DFT results

Calculations on orthorhombic PtGe (uniaxial strain ∥ [010]: +2%) with r2SCAN+rVV10 yield a DOS within ~0.2 eV of EF of 0.259 states/eV per atom.
With DFT-PBEsol, we obtain for HfZrNb₂N₄ [Pmmm] (+2.25% biaxial strain parallel to (100)) a DOS within ~0.2 eV of EF of 0.457 states/eV per atom.
Calculations on Sr₂VSnS₆ [P3̄m1] (1.5 GPa) with DFT-PBE yield a DOS within ~0.2 eV of EF of 0.323 states/eV per atom, a spin polarization ratio near the Fermi energy of 93.93 % and a maximum site-projected spin moment of 1.080 Bohr magnetons.
With DFT (r2SCAN), we obtain for SbO₂ [P4₂/mnm] a DOS within ~0.2 eV of EF of 0.304 states/eV per atom.
Calculations on NbTiIr₄ [F4̄3m] (lattice fixed to that of ZrTiIr₄) with revPBE yield a DOS within ~0.2 eV of EF of 1.367 states/eV per atom.
With DFT (r2SCAN), we obtain for CsCl-type LaHg [Pm-3m] a DOS within ~0.2 eV of EF of 1.376 states/eV per atom and a mean carrier speed at the Fermi energy of 3.207 10⁵ m/s.
With DFT-PBEsol, we obtain for NiCuAl₃ [P3̄m1] (lattice fixed to that of PtCuAl₃) a DOS within ~0.2 eV of EF of 0.204 states/eV per atom.
With DFT-PBE, we obtain for TiSTe [P3̄m1] a DOS within ~0.2 eV of EF of 0.553 states/eV per atom.
With DFT (LDA), we obtain for TiNbN₂ [Pmm2] (lattice fixed to that of TiWN₂) a DOS within ~0.2 eV of EF of 0.579 states/eV per atom and a mean carrier speed at the Fermi energy of 2.991 10⁵ m/s.
With DFT-PBEsol, we obtain for HgCdS₂ [P4/mmm] a DOS within ~0.2 eV of EF of 0.267 states/eV per atom and a mean carrier speed at the Fermi energy of 5.370 10⁵ m/s.
With DFT (r2SCAN), we obtain for Co₃Fe₂Ni [Pmm2] a DOS within ~0.2 eV of EF of 0.821 states/eV per atom, a spin polarization ratio near the Fermi energy of -69.62 % and a maximum site-projected spin moment of 2.865 Bohr magnetons.
With MS2, we obtain for Hf₃Ge₂ [P4/mbm] a DOS within ~0.2 eV of EF of 0.685 states/eV per atom.
With SCAN, we obtain for hexagonal FeSe a DOS within ~0.2 eV of EF of 1.045 states/eV per atom, a spin polarization ratio near the Fermi energy of -42.53 % and a maximum site-projected spin moment of 2.852 Bohr magnetons.
Calculations on Ti₂NbTa₂C₅ [R3m] with DFT (r2SCAN) yield a DOS within ~0.2 eV of EF of 0.307 states/eV per atom.
With DFT-PBE, we obtain for Ti₅Nb [Pmm2] ((001)-plane biaxial strain: -3%, cell clamped out of plane) a DOS within ~0.2 eV of EF of 1.161 states/eV per atom, a strain energy per atom of 29.39 meV atom⁻¹ and a mean in-plane stress σ∥ (positive = tensile) of -9.680 GPa.
With SCAN, we obtain for Ti₂InC [P6₃/mmc] a DOS within ~0.2 eV of EF of 0.287 states/eV per atom.
With DFT-PBEsol, we obtain for Sn₂GeSi [Pmm2] (remark: doubtful) a DOS within ~0.2 eV of EF of 0.069 states/eV per atom.
With revTPSS, we obtain for LuIn₂Si [P4/mmm] (remark: doubtful) a DOS within ~0.2 eV of EF of 0.370 states/eV per atom.
With DFT-PBE, we obtain for NbAsI [Cm] (-4.5% [100] uniaxial strain, lateral dimensions fixed) a DOS within ~0.2 eV of EF of 0.552 states/eV per atom, a strain energy per atom of 17.36 meV atom⁻¹ and a uniaxial stress (tension positive) of -4.943 GPa.
With DFT-PBE, we obtain for Co₂Ti₂SiGe [P6̄m2] a DOS within ~0.2 eV of EF of 1.313 states/eV per atom, a spin polarization ratio near the Fermi energy of -51.12 % and a maximum site-projected spin moment of 1.189 Bohr magnetons.
Calculations on Zr2InC MAX phase [P63/mmc] (+2% biaxial strain in the (0001) plane, other dimensions held) with DFT-PBEsol (remark: doubtful: the average over energy may be far from the value at the Fermi level itself, and can even change the other way) yield a DOS within ~0.2 eV of EF of 0.290 states/eV per atom.
With r2SCAN+rVV10, we obtain for CsCl-type RuAl (+1.6% [001] uniaxial strain, lateral dimensions fixed) a DOS within ~0.2 eV of EF of 0.769 states/eV per atom, a mean carrier speed at the Fermi energy of 5.723 10⁵ m/s, a strain energy per atom of 3.614 meV atom⁻¹ and a uniaxial stress (tension positive) of 5.445 GPa.
Calculations on Be₂Ge [Fm3̄m] (+1.5% biaxial strain parallel to (110)) with DFT-PBE yield a DOS within ~0.2 eV of EF of 0.104 states/eV per atom, a strain energy per atom of 3.589 meV atom⁻¹ and a mean in-plane stress σ∥ (positive = tensile) of 2.978 GPa.
Calculations on CaMnSi [P4/nmm] (+1.5% [001] uniaxial strain, lateral dimensions fixed) with DFT (LDA) yield a DOS within ~0.2 eV of EF of 0.749 states/eV per atom, a spin polarization ratio near the Fermi energy of -5.73 % and a maximum site-projected spin moment of 1.895 Bohr magnetons. Experimentally, unstrained CaMnSi (P4/nmm) has an ordered moment of 2.84 μB (powder, for Mn, neutron diffraction).